Fe2CoGe [F-43m], Zr substituting for Co, 1 in 8 by SevenNet-l3i5 (machine-learned potential) -> energy of substitution 0.48 eV
CN [Pnnm], (010) surface, 13.2 Å film by r2SCAN+D3(BJ) -> calculated band gap E$_{g}$ 0.00 eV
(11$\bar{2}$0) WC-type HfS surface, slab thickness = 8.4 Å by r2SCAN+SOC (remark: doubtful: it includes the strain energy of another functional's geometry) -> surface energy γ 1.99 J/m2
Ba$_{2}$NiCu [R3m], neutral V$_{Ba}$ defect (site 2 of 2), 28-atom cell, chemical potentials of the pure elements by SevenNet-l3i5 (machine-learned potential) -> E$_{form}$ 1.29 eV
Ga$_{3}$Al$_{3}$As$_{4}$Sb$_{2}$ [Pmm2], neutral Ga$_{Sb}$ defect (site 2 of 2), 24-atom cell, chemical potentials of the pure elements by r2SCAN+rVV10 (remark: doubtful: it includes the strain energy of another functional's geometry) -> E$_{form}$ 1.67 eV
Ti$_{2}$Ir$_{6}$B [P4/mmm], neutral V$_{B}$ defect, 36-atom cell, chemical potentials of the pure elements by r2SCAN meta-GGA (remark: doubtful) -> E$_{form}$ -1.16 eV
orthorhombic CuGeO3 [Pmma], sheet, 2 layers by PBEsol+DMFT (remark: not the ground state) -> calculated band gap E$_{g}$ 3.23 eV; vs measured: bulk CuGeO3 (orthorhombic chain germanate, Pmma): band gap 3.5 eV (optical absorption)
ZrNb$_{2}$CrC$_{4}$ [R3m] by PET-OMat-S (machine-learned potential) -> G$_{Hill}$ 149.6 GPa, VRH Young's modulus 373.5 GPa, stiffness matrix element C11 441.0 GPa, stiffness matrix element C12 150.1 GPa, stiffness matrix element C13 163.0 GPa, stiffness matrix element C33 397.2 GPa
PdAl$_{2}$ [Fm$\bar{3}$m] by DFT-LDA (remark: doubtful) -> density of states N(E) averaged over approximately E$_{F}$ ± 0.4 eV 0.346 states/eV per atom
BaAl$_{2}$S$_{4}$ [Cccm] by r2SCAN meta-GGA -> a-axis length 5.918 Å, cell length b 11.01 Å, lattice constant c 11.06 Å, mass density 2.945 g/cc, average distance from each atom to its closest neighbor 2.395 Å, average bond length from Ba to its 8 closest atoms 3.287 Å
BaAl$_{2}$Sn$_{2}$ [P4/nmm], neutral Sn$_{Al}$ defect (4-fold site), 30-atom cell, chemical potentials of the pure elements by SevenNet-0 (machine-learned potential) (remark: doubtful: it relaxed to a cell whose proportions differ from the given one's by over 8%) -> E$_{form}$ -0.25 eV
(010) HgZn$_{2}$Te$_{3}$ surface [Imm2], slab thickness = 6.6 Å by HISS+SOC -> VBM depth below vacuum 5.59 eV